## IrZr2 (I4/mcm)
DFT (LDA) results
mean density of states in a window of roughly ±0.2 eV centred on EF: 1.106 states/eV per atom

## In2S2Te (I4/mmm)
DFT-PBE results
mean density of states in a window of roughly ±0.2 eV centred on EF: 0.770 states/eV per atom

## PtFe (Imm2)
DFT-PBEsol results
mean density of states in a window of roughly ±0.2 eV centred on EF: 0.802 states/eV per atom
spin polarisation of the electronic states near the Fermi level: -35.37 %
largest atomic spin magnetic moment: 2.972 Bohr magnetons
measured: PtFe (P4/mmm): ordered moment 2.8 μB (for Fe)

## MoWB (P3m1)
DFT-PBE results
mean density of states in a window of roughly ±0.2 eV centred on EF: 0.402 states/eV per atom
mean Fermi speed: 5.793 10⁵ m/s

## face-centered cubic Co
DFT-PBE results
mean density of states in a window of roughly ±0.2 eV centred on EF: 1.163 states/eV per atom
mean Fermi speed: 3.775 10⁵ m/s
spin polarisation of the electronic states near the Fermi level: -73.84 %
Hill shear modulus: 102.9 GPa
isotropic Young's modulus in the Voigt–Reuss–Hill (VRH) scheme: 265.0 GPa
elastic tensor component C11: 291.9 GPa
measured: Young's modulus 199.7 GPa (β (fcc), 298 K), C11 225 GPa (298 K); Co (P63/mmc): shear modulus 77.47 GPa (polycrystal, averaged literature data, extrapolated to 0 K with empirical linear temperature law)

## ZnPtHf2 (P4mm)
LAK results
mean density of states in a window of roughly ±0.2 eV centred on EF: 0.515 states/eV per atom
mean Fermi speed: 4.191 10⁵ m/s

## Si3GeSn2 (Imm2), +1.6% uniaxial strain parallel to [001]
DFT-PBEsol results
mean density of states in a window of roughly ±0.2 eV centred on EF: 0.120 states/eV per atom
elastic strain energy: 1.555 meV atom⁻¹
applied uniaxial stress (σ > 0 for tension): 1.189 GPa

## HAuO2 (Pmn21), pressure: 10 GPa
revPBE+D3(BJ) results
mean density of states in a window of roughly ±0.2 eV centred on EF: 0.371 states/eV per atom

## Nb2TiCN2 (P3m1), +1.2% uniaxial strain parallel to [11-20]
DFT-PBEsol results
mean density of states in a window of roughly ±0.2 eV centred on EF: 0.448 states/eV per atom
elastic strain energy: 1.450 meV atom⁻¹
applied uniaxial stress (σ > 0 for tension): 4.054 GPa

## Bi2TiZrBr2, two-dimensional structure
DFT-PBE results
mean density of states in a window of roughly ±0.2 eV centred on EF: 0.645 states/eV per atom
spin polarisation of the electronic states near the Fermi level: 3.16 %
largest atomic spin magnetic moment: 0.104 Bohr magnetons

## Nb2CN (R-3m), +0.75% (10-10) biaxial strain
DFT-PBEsol results
mean density of states in a window of roughly ±0.2 eV centred on EF: 0.316 states/eV per atom
mean Fermi speed: 7.199 10⁵ m/s
elastic strain energy: 2.077 meV atom⁻¹
avg. in-plane stress (+ = tension): 4.386 GPa

## LaB6 (Pm-3m), +3% biaxial strain in the (001) plane
DFT-PBEsol results
mean density of states in a window of roughly ±0.2 eV centred on EF: 0.138 states/eV per atom
elastic strain energy: 26.68 meV atom⁻¹
avg. in-plane stress (+ = tension): 13.41 GPa

## HgSiCSe, sheet, +6% biaxial strain in its plane
PBEsol+SOC results
mean density of states in a window of roughly ±0.2 eV centred on EF: 0.343 states/eV per atom

## B2NAs (P3m1), in the B2NP lattice
DFT-r2SCAN results
mean density of states in a window of roughly ±0.2 eV centred on EF: 0.197 states/eV per atom

## WNbSb2 (P-6m2)
DFT-PBE results
mean density of states in a window of roughly ±0.2 eV centred on EF: 0.724 states/eV per atom
mean Fermi speed: 3.316 10⁵ m/s

## A15 GaV3 (Pm-3n)
DFT-r2SCAN results
mean density of states in a window of roughly ±0.2 eV centred on EF: 1.681 states/eV per atom

## AuAg2AsCl6 (Fm-3m), in the K2AuAsCl6 lattice
DFT-PBEsol results
remark: doubtful
mean density of states in a window of roughly ±0.2 eV centred on EF: 0.128 states/eV per atom

## AgC6 (P6/mmm), in the CuC6 lattice
DFT-PBEsol results
mean density of states in a window of roughly ±0.2 eV centred on EF: 0.247 states/eV per atom

## BiSbTe4 (P-6m2)
PBE+D3(BJ) results
mean density of states in a window of roughly ±0.2 eV centred on EF: 0.676 states/eV per atom

## BiIn (Immm)
DFT-PBEsol results
mean density of states in a window of roughly ±0.2 eV centred on EF: 0.441 states/eV per atom
mean Fermi speed: 11.54 10⁵ m/s

## rock salt ZrN, +0.8% (001) biaxial strain
DFT (LDA) results
mean density of states in a window of roughly ±0.2 eV centred on EF: 0.333 states/eV per atom
mean Fermi speed: 10.14 10⁵ m/s

## Nb2Ta2CN3 (P4/mmm), pressure: 6 GPa
DFT-PBE results
mean density of states in a window of roughly ±0.2 eV centred on EF: 0.467 states/eV per atom

## VReSe4 (P-6m2)
PBE+D3(BJ) results
mean density of states in a window of roughly ±0.2 eV centred on EF: 0.784 states/eV per atom
spin polarisation of the electronic states near the Fermi level: -4.72 %
largest atomic spin magnetic moment: 0.476 Bohr magnetons

## YAg2Te2F (Cmmm)
DFT-PBE results
mean density of states in a window of roughly ±0.2 eV centred on EF: 0.219 states/eV per atom